Q: What does SG4 give for antifluorite Mg$_2$C?
A: The cell volume per atom is 13.3 Å³/atom.

Task: estimate the EAM (force field) result for Ni$_3$Fe in P6$_3$/mmc, No. 194.
Answer: cell volume per atom 10.4 Å³/atom
When Ni3Fe (Pm-3m) is measured, the volume is 11.14 Å³/atom (diffraction).

Task: estimate the PET-OMat-S (machine-learned potential) result for Nb$_2$FeGa$_3$ in P6$_3$/mmc, No. 194.
Answer: cell volume per atom 14.9 Å³/atom

Task: estimate the PBEsol result for Mg$_2$HgZnSe$_4$ in I-42m, No. 121.
Answer: cell volume per atom 25.8 Å³/atom

Task: estimate the r2SCAN result for Cs$_2$Hg$_3$Sn$_2$S$_8$ in P-1, No. 2.
Answer: cell volume per atom 30.5 Å³/atom

Task: estimate the r2SCAN result for Mo$_2$Rh$_4$CoNi in Ima2, No. 46.
Answer: cell volume per atom 13.3 Å³/atom

Task: estimate the PBEsol result for NbMo$_8$ in I4/mmm, No. 139.
Answer: cell volume per atom 15.5 Å³/atom

Task: estimate the PBEsol result for MnPd$_6$Sb in P4/mmm, No. 123.
Answer: cell volume per atom 15.1 Å³/atom

Q: What does r2SCAN give for Ti5Zn4Al in P4/mmm?
A: The cell volume per atom is 15.5 Å³/atom.

Q: What does rev-vdW-DF2 give for Pb$_4$Sn$_4$Te$_5$Se$_3$ in Cm, No. 8?
A: The cell volume per atom is 31.3 Å³/atom.

Task: estimate the PBEsol result for SrAg$_2$Te$_2$ in P-3m1, No. 164.
Answer: cell volume per atom 28.0 Å³/atom

Q: What does r2SCAN give for Na$_5$RuO$_4$ in C2/m, No. 12?
A: The cell volume per atom is 14.2 Å³/atom.